Calculated properties

When Ta3MoO6 [R3, #146] (+1% [0001] uniaxial strain, lateral dimensions fixed) is calculated with DFT (PBEsol), the mean distance to the nearest neighbour is 2.098 Å, the shortest distance from Mo to its first shell of neighbours is 2.125 Å and the longest distance from Mo to its first shell of neighbours is 2.154 Å. When a two-dimensional structure of VSe2 is calculated with DFT (PBEsol), the density of states within about 0.2 eV of the Fermi level is 0.535 states/eV per atom, the spin polarisation near the Fermi level is -10.92 % and the largest spin moment on one atom is 0.639 μB. When Cu2TlSe2O10 [C2/m, #12] (under biaxial strain of -1.5% in the (001) plane) is calculated with DFT (PBEsol), the longest distance from O to its first shell of neighbours is 1.882 Å. When B2NSb [P-6m2, #187] is calculated with rev-vdW-DF2 (remark: doubtful), the lattice constant c is 6.412 Å. We ran DFT (PBE) on IrCo [R-3m, #166] and found that its density of states within about 0.4 eV of the Fermi level is 1.258 states/eV per atom and its largest spin moment on one atom is 1.502 μB. We ran DFT (PBEsol) on nitratine (NaNO3) (remark: doubtful) and found that its hole mass (harmonic mean over directions) is 6.741 m_e. We ran DFT (PBEsol) on MnFe3Co4 [Cm, #8] (under biaxial strain of +2.4% in the (001) plane) (remark: doubtful) and found that its density of states within about 0.2 eV of the Fermi level is 0.982 states/eV per atom. We ran r2SCAN meta-GGA on Be3AlPBi2 [P-6m2, #187] (at 8 GPa) and found that its density of states within about 0.2 eV of the Fermi level is 0.207 states/eV per atom. We ran r2SCAN meta-GGA on Ni2BiVO6 [Cmcm, #63] and found that its largest spin moment on one atom is 1.660 μB. When K4ZrCO6 [C2] (on the lattice of K4TiCO6) is calculated with B3LYP, the calculated band gap is 5.30 eV. When gamma-P3N5 [Imm2] (-3.6% uniaxial strain along [001]) is calculated with optB88-vdW, the volume is 9.2 Å³ per atom. In the lab, unstrained P3N5 (Imm2) shows a volume of 9.25 Å³/atom (diffraction). When β′-NbRu (at 5 GPa) is calculated with DFT (PBE), the mean Fermi velocity is 4.764 10⁵ m/s. We ran DFT (PBEsol) on CdO [Fm-3m, #225] (+0.8% [110] uniaxial strain) (remark: without LO-TO splitting) and found that its highest zone-center phonon frequency is 258 cm⁻¹. When unstrained CdO (rocksalt, Fm-3m) is measured, the highest zone-centre phonon is 262 cm⁻¹ (infrared measurements). When elpasolite Cs2LiLaCl6 [Fm-3m] is calculated with r2SCAN meta-GGA, the lowest optical phonon at the zone centre (negative if imaginary) is 27.11 cm⁻¹, the mean electronic relative permittivity is 2.777, the long-wavelength refractive index (mean over directions) is 1.666 and the birefringence (extraordinary less ordinary index) is 0.000. We ran r2SCAN meta-GGA on Pb2ZrSnO6 [P4/mmm, #123] (at 8 GPa) and found that its volume is 13.4 Å³ per atom. We ran PET-MAD-S 1.6 (machine-learned potential) on tetragonal WO3 [P4/nmm, #129] and found that its shear modulus (Hill average) is 85.62 GPa, its Young's modulus (Hill average) is 215.0 GPa and its energy relative to the Pm-3m structure is -33.79 meV/atom. We ran LAK on TaNbCN [Cm, #8] and found that its calculated band gap is 0.00 eV. We ran DFT (PBE) on NbSn2 [Fddd, #70] (cell parameters taken from VSn2) and found that its calculated band gap is 0.00 eV. Measurements on unstrained NbSn2 (Fddd) find a band gap of 0 eV (a metal, no gap). We ran DFT-LDA on InVP2Br2 [P-6m2, #187] (under biaxial strain of +1% in the (0001) plane) and found that its volume is 22.2 Å³ per atom. We ran MACE-MPA-0 (machine-learned potential) on YNbO4 [Cmmm, #65] (at 1.5 GPa) (remark: without LO-TO splitting) and found that its highest zone-center phonon frequency is 751 cm⁻¹. Experiment gives YNbO4 (M fergusonite (monoclinic), C2/c) at ambient pressure a highest zone-centre phonon of 815 cm⁻¹ (powder, Raman-active modes only, Raman spectroscopy). We ran HSE03 on In4TeSeS2 [P3m1] (+3% biaxial strain in the (0001) plane) (remark: doubtful: the step to a band edge, which was taken from another method's bands, may not hold here) and found that its calculated band gap is 0.21 eV. We ran DFT (PBEsol) on Ti4Al2CN [P-3m1] (on the lattice of Zr4Al2CN) and found that its density of states within about 0.2 eV of the Fermi level is 0.479 states/eV per atom. We ran HSE06 hybrid DFT on Mg2AsCl [R3m, #160] (cell parameters taken from Mg2PCl) and found that its calculated band gap is 0.59 eV. When SnWO5 [Pmma, #51] (under biaxial strain of -2.4% in the (001) plane) is calculated with rev-vdW-DF2, the density of states within about 0.4 eV of the Fermi level is 0.137 states/eV per atom and the mean in-plane stress, positive in tension is -4.854 GPa.